crystal, symmetry, experimental value, method, C33 [GPa], C44 [GPa], C66 [GPa]
rock salt niobium nitride, -, "C44 117 GPa (295 K, neutron scattering)", r2SCAN+D3, 733, 74.8, 74.8
ω-tungsten diboride, -, -, BEEF-vdW, 679, 222, 225
eulytite-type bismuth germanate, -, "C44 43.6 GPa (single crystal, 298 K)", revPBE+D3, 117, 40.5, 40.5
silicon, -, "C33 165.7 GPa (single crystal, literature standard; sample axes, axes 1 and 2 not cube axes), C44 79.5 GPa (cubic, single crystal, 298 K, picosecond acoustics)", r2SCAN0, 178, 85.9, 85.9
3R-cuprous chromite, -, C33 470 GPa (experimental value quoted from Aktas et al.), r2SCAN+rVV10, 513, 31.1, 76.2
cubic cadmium fluoride, -, "C44 22 GPa (fluorite, single crystal, 295 K)", MS2, 184, 22.1, 22.1
olivine cobalt orthosilicate, -, -, B3LYP, 291, 60.8, 28.3
B2 TmCd, -, -, LDA, 95.8, 51.1, 51.1
rock salt europium monoxide, -, "C44 54.2 GPa (single crystal, 78 K, ultrasonic velocities)", r2SCAN+D4, 224, 55.7, 55.7
LaPdBi, F-43m, -, r2SCAN, 134, 29.9, 29.9
spinel manganese ferrite, Fd-3m, -, r2SCAN0, 248, 95.0, 95.0
indium antimonide, -, "C44 31.32 GPa (single crystal, 0 K, ultrasonic pulses)", rev-vdW-DF2, 55.5, 25.5, 25.5